DFT results

At the HSE06 level, SrAg2SiSe4 [I-42m] shows a computed band gap of 0.95 eV.

At the PBEsol level, V2CSn [R-3m, rhombohedral] shows an elastic constant C13 of 114.5 GPa, an elastic constant C33 of 262.0 GPa, an elastic constant C44 of 30.43 GPa, a Drude plasma energy (mean over directions) of 4.931 eV, a Drude plasma energy (in the basal plane) of 5.213 eV and a Drude plasma energy (along c) of 4.315 eV.

At the r²SCAN level, TaMo2 [Cmcm] (on the lattice of WMo2) shows a computed band gap of 0.00 eV.

At the vdW-DF-C09 level, I2Br [C2, monoclinic] (+2% uniaxial strain along [010]) shows a volume of 36.6 Å³/atom.

According to HISS, YSc3 [P63/mmc, hexagonal] has a density of states within about 0.2 eV of the Fermi level of 1.536 states/eV per atom.

At the LDA level, CsRbSbF5 [Amm2, orthorhombic] shows a mean electron mass of 1.15 m_e.

According to PBEsol, NbVAu8 [Cmmm, orthorhombic] has a volume of 16.6 Å³/atom.

At the PBEsol level, HfCrPt4 [Pmmm, orthorhombic] (remark: not the ground state) shows a volume of 15.3 Å³/atom.

As measured, unstrained TaSe2 (P63/mmc) has a band gap of 0 eV (a metal, no gap). According to N12, TaSe2 [R-3m, rhombohedral] (-2.25% uniaxial strain along [11-20], other dimensions held) has a computed band gap of 0.00 eV.

According to PBEsol, LaGe2TaO8 [I-4m2, tetragonal] has a bulk modulus of 181 GPa.

At the TM level, TiAgB [Cmcm, orthorhombic] (+2.4% biaxial strain in the (100) plane) shows a density of states within about 0.2 eV of the Fermi level of 0.444 states/eV per atom, an energy relative to the unstrained cell of 10.42 meV/atom and a mean in-plane stress, positive in tension of 5.660 GPa.

At the HSE06 level, InScGe2O7 [C2, monoclinic] shows an energy of formation of -2.18 eV/atom.